Calculations on Li2CdSiS4 in Pmn21 with TASK yield a calculated band gap of 4.27 eV. Experimentally, it has a band gap of 3.76 eV.
With r²SCAN, we obtain for PbSbTe₂ in R3̄m, #166 a calculated band gap of 0.00 eV.
With G0W0 with spin-orbit coupling, we obtain for BiSbO3 in Cc a calculated band gap of 3.65 eV.
With GW (G₀W₀@r2SCAN), we obtain for NaLi₄InO₄ in P2/m, #10 (start: r²SCAN) a calculated band gap of 5.74 eV.
With HSE06, we obtain for lithium tetrahydroborate in F4̄3m, #216 a calculated band gap of 7.78 eV.
With HSE06, we obtain for Li₆NCl₃ in I4/m, #87 a calculated band gap of 3.77 eV.
Calculations on CAs₂O₅ in P2₁2₁2₁, #19 with r²SCAN yield a calculated band gap of 4.87 eV.
With HSE06, we obtain for MoO₃·H₂O in P2₁/c, #14 a calculated band gap of 3.01 eV.
With HSE06, we obtain for SrGaSbO in P6₃mc, #186 a calculated band gap of 1.68 eV.
Calculations on TlBiO₂ in Pm, #6 with HSE06 yield a calculated band gap of 2.45 eV.
Calculations on rhombohedral Bi2Se3 in R-3m with HSE06 yield a calculated band gap of 0.88 eV. Experimentally, Bi2Se3 (R-3m) has a band gap of 0.28 eV (tetradymite type).
With r²SCAN, we obtain for NH₄In₂I₃ in P3m1, #156 a calculated band gap of 2.36 eV.